Calculated properties

ZrTiS4 in Imma | DFT-HSE06 | average volume per atom: 22 Å^3/atom
beta-tin, +1% uniaxial strain along [100] | DFT-r2SCAN | average volume per atom: 28 Å^3/atom; vs measured: unstrained Sn (I41/amd): volume 27.06 Å³/atom (298 K, diffraction)